Simulation summary

With r²SCAN+rVV10//rev-vdW-DF2, we obtain for acac_ad + CH3OH_ad → Hacac_ad + CH3O_ad on the (211) surface of Rh (Hacac: acetylacetone (enol), acac: acetylacetonate) (remark: the same calculation in rev-vdW-DF2 missed its lab check; the slab's lower magnetic state isn't used) an activation barrier from the separately adsorbed reactants of 0.33 eV.
Calculations on an O atom (bonded to 1 In and 3 Zn; 3.92 Å from the defect) at an O vacancy (charge +2; the missing O was bonded to 1 Ga and 2 Zn; nearest metals Zn at 2.2 Å, Ga at 2.3 Å, Zn at 2.5 Å, Zn at 3.1 Å and Ga at 3.7 Å) in InGaZnO4 (amorphous, low density, 5.53 g/cm³) with LAK on r²SCAN geometries (remark: such values missed their lab check; a learned potential made the glass) yield a quadrupole coupling C_Q of ¹⁷O of 1.69 MHz.
With transition-state theory on rev-vdW-DF2//r²SCAN+rVV10, we obtain for the reaction O-H* + HfCp(NMe2)3 → O-Hf(C5H5)(NMe2)2* + HNMe2 (HfCp(NMe2)3 = (cyclopentadienyl)tris(dimethylamido)hafnium) at a full inhibitor layer of butyltrihydroxysilane (bound by Si(nBu)(OH)3 + OH* → SiC4H11O3* + H2O; 4.2 per nm²), less one molecule per cell, on amorphous HfO2 surface bearing 6.7 OH groups per nm² (1.19 nm² cell, gas at 10 Pa) (remark: not checked against measurements; a lower path may exist; from a constrained structure, not a true saddle; one patch of a glass that a learned potential made; the reference layer relaxed to a lower form; with estimated vibrations) a log10 of the rate constant of the reaction from the adsorbed state in s⁻¹ (250 °C) of -36.0.
With scalar-relativistic PBE0, we obtain for a pair of neutral F and Se atoms in vacuum (lowest electronic state found, head-on collision, by centre-of-mass energy) (remark: not checked against measurements) a distance of closest approach (at 1000 eV) of 0.4244 Å and a distance of closest approach (at 3000 eV) of 0.2772 Å.
With harmonic transition-state theory on optB88-vdW//rev-vdW-DF2, we obtain for the dissociation of adsorbed Ta(CO) into adsorbed Ta and adsorbed CO on the Al-terminated Al3Ta(110) surface (remark: the same calculation in rev-vdW-DF2 missed its lab check on barriers) a log10 of the forward rate constant in s⁻¹ (200 °C) of -3.0, a log10 of the forward rate constant in s⁻¹ (300 °C) of 0.0, a log10 of the forward rate constant in s⁻¹ (400 °C) of 2.1 and a log10 of the backward rate constant in s⁻¹ (300 °C, per site at unit coverages) of 10.3.
Calculations on the aqueous cleavage of the Si-Si bond of SiH3-SiH3 (a cluster model of silicon) by F⁻ with NH4⁺ (3 further explicit waters, etchant at 1 mol/L, its parts already together, associative path) with DLPNO-CCSD(T)/CBS//B3LYP-D4 plus ωB97M-V/SMD solvation (remark: this method missed its lab check; rough, as its top isn't a saddle) yield a Gibbs energy barrier at 25 °C (largest rise from the reactants or any minimum reached first) of 100.3 kJ/mol and a log10 of the Eyring rate per bond in s⁻¹ (25 °C, 1 mol/L of preassociated etchant) of -4.8.
Calculations on the gas-phase dissociative ionization e⁻ + GeMe2(NMe2) → GeMe2 + NMe2⁺ + 2 e⁻ with r²SCAN-D4//ωB97X-D3(BJ) (remark: not checked against measurements; a structure keeps a stray imaginary mode; a ground state's spin is unsure; the ion is taken intact, though it has a lower isomer) yield a thermochemical threshold energy at 0 K of 10.65 eV.
Calculations on Mo/Cu(100), single adatom at a close-packed step with r²SCAN+rVV10 (remark: this method missed its lab check on barriers; the adatom is metastable, as it's lower once it enters or rearranges the surface) yield a hopping barrier on the upper terrace of 0.435 eV, a hopping barrier along the step's foot of 0.282 eV, a barrier for descending the step by a hop, from its upper edge of 0.810 eV, a Ehrlich-Schwoebel barrier by a hop (descent saddle less terrace saddle) of 0.456 eV, a barrier for descending the step by exchange, from its upper edge of 0.523 eV and a Ehrlich-Schwoebel barrier by exchange (descent saddle less terrace saddle) of 0.169 eV.
With r²SCAN-D4//ωB97X-D3(BJ), we obtain for the gas-phase reaction Hf(CH3)2Cp2 + C6H5OH → Hf(OC6H5)(CH3)Cp2 + CH4 (second reactant: a molecular model of a phenolic hydroxyl; surface modeled: an oxidised carbon mask, or a resist) (remark: not checked against measurements) a reaction enthalpy at 298 K of -188.3 kJ/mol.
Calculations on Cl atom elimination from WF3Cl3 upon gas-phase electron capture to leave the WF3Cl2⁻ anion with B2GP-PLYP-D3(BJ)//ωB97X-D3(BJ) (remark: not checked against measurements) yield a thermochemical threshold energy at 0 K of -0.14 eV.
Calculations on the gas-phase electron-impact dissociative ionization e + RuOCl4 → RuCl4⁺ + O + 2e with CCSD(T)//ωB97X-D3(BJ) (remark: not checked against measurements; some of this molecule's thresholds have a large triples correction) yield a thermochemical threshold energy at 0 K of 13.10 eV.
Calculations on an I atom (bonded to 2 Ru of the surface) of reacted HI (split into I (on Ru) and H (on Ru)) on pristine RuAl(110) (coverage 1.00 per nm²) with RPBE ΔSCF on r²SCAN+rVV10 geometries (remark: its lab check passed, but had no case like this; other products may be lower) yield a core-level I 3d5/2 binding energy (from the Fermi level, calibrated to one measured line) of 619.57 eV.
Calculations on Br atom loss from gas-phase MoCl2Br3⁻ to give MoCl2Br2⁻ with ωB97M-V//ωB97X-D3(BJ) (remark: not checked against measurements; unsure, as CCSD(T) disagrees) yield a dissociation energy at 0 K of 2.42 eV.
Calculations on gaseous CoCl(tmeda) (name: chloro(tetramethylethylenediamine)cobalt) with binary-encounter-Bethe (BEB) theory on Hartree-Fock orbitals with an ωB97M-V threshold (remark: not checked against measurements; its ionization threshold is unsure; Hartree-Fock's electronic state may differ from DFT's) yield an electron-impact ionization rate coefficient (Maxwellian electrons, kT = 2 eV) of 1.6e-15 m³/s, an electron-impact ionization rate coefficient (Maxwellian electrons, kT = 3 eV) of 7.6e-15 m³/s, an electron-impact ionization rate coefficient (Maxwellian electrons, kT = 5 eV) of 3.7e-14 m³/s and an electron-impact ionization rate coefficient (Maxwellian electrons, kT = 10 eV) of 1.7e-13 m³/s.
Calculations on Fe segregant at the Σ3 (111)[1-10] STGB in bcc Mo (one solute atom per 0.69 nm²) with r2SCAN meta-GGA (remark: only its sign was checked against measurements) yield a Rice-Wang change in the work of separation per solute atom (negative if embrittling) (solute at its most stable site on either fracture surface) of 0.21 eV and a change in the work of separation per area (solute at its most stable site on either fracture surface) of 0.05 J/m².
Calculations on a free-standing 1.15 nm thick (111) film of Al [Fm-3m] (5 atomic layers, with 7.3 Cl atoms/nm² adsorbed in an ordered layer on the top face, 300 K, current along [10-1]) with r2SCAN meta-GGA (remark: not checked against measurements; the adsorbed atoms are so close that they probably repel and overlap) yield a ballistic conductance per width of 14.0 G₀/nm, a ballistic conductance per cross-sectional area of 0.944 ×10¹⁵ S/m², a ratio to the bulk's ballistic conductance per area of 0.687, a ratio to the bulk's conductivity (at the same constant relaxation time) of 0.437 and a ratio to the clean film's ballistic conductance (along the same crystal direction) of 0.683.
With r²SCAN+rVV10, we obtain for an unsupported 8-cation-layer ZrO2 (001) slab cleaved from the centrosymmetric orthorhombic Pbcn phase (indexed on a 5.0 × 5.6 × 5.2 Å cell, bare) (remark: not checked against measurements; the Pbcn crystal isn't quite a minimum; the film left that phase as it relaxed, and what it became depends on the search) a spacing between cation layers 1 and 2 (counted from the surface, mean of both faces) of 2.254 Å, a spacing between cation layers 2 and 3 (counted from the surface, mean of both faces) of 2.782 Å, a spacing between cation layers 3 and 4 (counted from the surface, mean of both faces) of 2.303 Å and a spacing between cation layers 4 and 5 (counted from the surface, mean of both faces) of 2.772 Å.
Calculations on a bilayer of H-WSTe (Te-W-S from the bottom) on WSe2 midway between AbA BaB and AbA CbC stacking (sites lettered from the bottom, anions in capitals, strained to a common lattice) with RPA@PBEsol on r²SCAN+rVV10 geometries (remark: not checked against measurements; sensitive to the layer spacing, which this method didn't relax) yield an energy relative to AbA BaB stacking of 30.63 meV per unit cell.
With transition-state theory on rev-vdW-DF2//r²SCAN+rVV10, we obtain for the reaction C6H6N* + NH3 → aniline + NH2* at a full inhibitor layer of aniline (bound by aniline → C6H6N* + ½ H2; 1.9 per nm²) on bare Ru(0001) (1.57 nm² cell, gas at 10 Pa) (remark: r2SCAN+rVV10 missed its lab check on layers' densities and losses; the loss may only thin the layer) a log10 of the net rate per site in s⁻¹, ignoring competing reactions (150 °C) of -15.1, a log10 of the net rate per site in s⁻¹, ignoring competing reactions (250 °C) of -10.8, a log10 of the net rate per site in s⁻¹, ignoring competing reactions (350 °C) of -8.0 and a log10 of the net rate per site in s⁻¹, ignoring competing reactions (450 °C) of -5.9.
With transition-state theory on RPBE//r²SCAN+rVV10, we obtain for the etch step (*NH)3SiF + HF(g) → (*NH)2SiF2 + *NH2 (HF breaking the Si-N back bond; NH in place of three of the site's O neighbours) on α-cristobalite SiO2(101) with 4.9 single silanols per nm² (1.63 nm² cell) (remark: r2SCAN+rVV10 missed its lab check on barriers) a log10 of the rate of crossing the barrier in s⁻¹ (from the gas at 1 Torr, per free site, 25 °C) of -10.4, a log10 of the rate of crossing the barrier in s⁻¹ (from the gas at 1 Torr, per free site, 250 °C) of -5.1, a log10 of the rate of crossing the barrier in s⁻¹ (from the gas at 1 Torr, per free site, 600 °C) of -2.2, a log10 of the rate constant of crossing the barrier in s⁻¹ (from the adsorbed state, 25 °C) of -6.0, a log10 of the rate constant of crossing the barrier in s⁻¹ (from the adsorbed state, 250 °C) of 1.7 and a log10 of the rate constant of crossing the barrier in s⁻¹ (from the adsorbed state, 600 °C) of 5.7.
Calculations on the etch step (*Si)2(*SiH)SiF + HF(g) + HF(g) → (*Si)2SiF2 + *SiH2 + HF(g) (HF breaking the Si-Si dimer bond, with a second HF as the proton's relay) on Si(100)-(2×1) passivated with one H per dimer atom (two per dimer) (1.18 nm² cell) with transition-state theory on rev-vdW-DF2//r²SCAN+rVV10 (remark: r2SCAN+rVV10 missed its lab check on barriers) yield a log10 of the rate constant of crossing the barrier in s⁻¹ (from the adsorbed state, 25 °C) of -8.0, a log10 of the rate constant of crossing the barrier in s⁻¹ (from the adsorbed state, 250 °C) of 0.4 and a log10 of the rate constant of crossing the barrier in s⁻¹ (from the adsorbed state, 600 °C) of 4.8.
Calculations on Heusler InAg2Sc with RPBE yield a lattice constant a of 6.885 Å. Measurements on InAg2Sc (Fm-3m) find a = 6.72 Å (diffraction).
Calculations on H atom elimination from SiH(OH) upon gas-phase electron capture to leave the Si(OH)⁻ anion with CCSD(T)//ωB97X-D3(BJ) (remark: not checked against measurements) yield a thermochemical threshold energy at 0 K of 2.74 eV.
Calculations on Co_i in cubic TiSrO3 [Pm-3m, no. 221] (with the pure elements as reservoirs) with r²SCAN with HSE06 band edges (remark: a lower state may be missing; not checked against measurements) yield a formation energy with Fermi level in mid gap of 1.58 eV and a most stable charge with Fermi level in mid gap of 2 e.
With optB88-vdW//rev-vdW-DF2, we obtain for an adlayer of iPr-dad on Ni-terminated δ-Ni2Si(100) (axes b < a < c) (1.57 nm² cell, iPr-dad: 1,4-diisopropyl-1,4-diazabutadiene) (remark: not checked against measurements) a mean adsorption energy per adsorbate (negative if bound) (0.6 per nm²) of -2.63 eV, a mean adsorption energy per adsorbate (negative if bound) (1.3 per nm²) of -2.61 eV and a mean adsorption energy per adsorbate (negative if bound) (2.5 per nm²) of -1.56 eV.
With r2SCAN meta-GGA, we obtain for H interstitial in amorphous Ga2O3 (charge -1, as a hydroxyl whose O is bonded to Ga at 1.94 Å, with the next O 2.0 Å from H) (remark: a learned potential made the glass; this method's wavenumbers just missed their lab check) a harmonic O-H stretch wavenumber of 3620 cm-1, a O-H bond length of 0.971 Å and a Bader charge of H of 0.59 e.
Calculations on an intermediate of the gas-phase ligand exchange HfI4 + Al(CH3)2Cl → HfClI3 + Al(CH3)2I (singlet, with both the old and the new bonds) with r²SCAN-D4//ωB97X-D3(BJ) (remark: not checked against measurements) yield an enthalpy at 298 K relative to the separated reactants of -65.4 kJ/mol.
With ωB97M-V//ωB97X-D3(BJ), we obtain for the gas-phase dissociative electron attachment e⁻ + TaF5(NHMe2) → TaF5⁻ + HNMe2 (remark: not checked against measurements) a thermochemical threshold energy at 0 K of 0.34 eV.
With r²SCAN+rVV10, we obtain for one N2 molecule on free-standing graphene with a divacancy whose 4 rim atoms are replaced by O a zero-point correction to the energy relative to the free gas (at the transition state for passing through) of 0.088 eV.
With HSE06 (partly with r²SCAN force constants) + T-matrix and Boltzmann transport, we obtain for Ba_Al in α-Al2O3 [R-3c, no. 167] (charge -1, Ba relaxed off the site, no free-carrier scattering, 1e20 defects/cm³, averaged over directions) (remark: the same calculation in r2SCAN missed its lab check on dopants that give free carriers; the defect's scattering is probably a little low) a lattice thermal conductivity at 300 K (with only the defect's force-constant change) of 30.3 W/(m K).
With r²SCAN+rVV10, we obtain for the reaction N-[C4H8O]* + Hf(OtBu)4 → N-Hf(OtBu)3* + [C4H8O]OtBu* (Hf(OtBu)4 = tetrakis(tert-butoxo)hafnium) at a full inhibitor layer of butanal (bound by butanal → C4H8O*; 0.9 per nm²) on amorphous Si3N4 with 4.3 NH2 and 4.3 NH per nm² (1.16 nm² cell) (remark: an unconfirmed saddle; one patch of a glass that a learned potential made; the slab has a lower form) a Bader charge of the reacting N atom at the transition state of -1.78 e, a Bader charge of the reacting C atom at the transition state of 0.88 e, a Bader charge of the reacting Hf atom at the transition state of 2.68 e and a Bader charge of the reacting O atom at the transition state of -1.22 e.
With optB88-vdW//r²SCAN+rVV10, we obtain for acetylacetone (enol) adsorbed on amorphous TiO2 with 4.1 OH per nm² (1.46 nm² cell) (remark: not checked against measurements; one patch of a glass that a learned potential made) a molecular adsorption energy (negative if bound) of -1.19 eV.